Computed values

When AuSnF3 in #2 is calculated with r²SCAN+rVV10, the atomic volume is 15 Å³/atom. We ran r2SCAN on ThC in #63 and found that its atomic volume is 19 Å³/atom. Experiment gives ThC (Fm-3m) a volume of 24.46 Å³/atom (diffraction). We ran r²SCAN+rVV10 on AlRhS3 in #148 and found that its atomic volume is 17 Å³/atom. We ran r2SCAN on SrSb2Te4 in #11 (NSP calculation) and found that its atomic volume is 37 Å³/atom.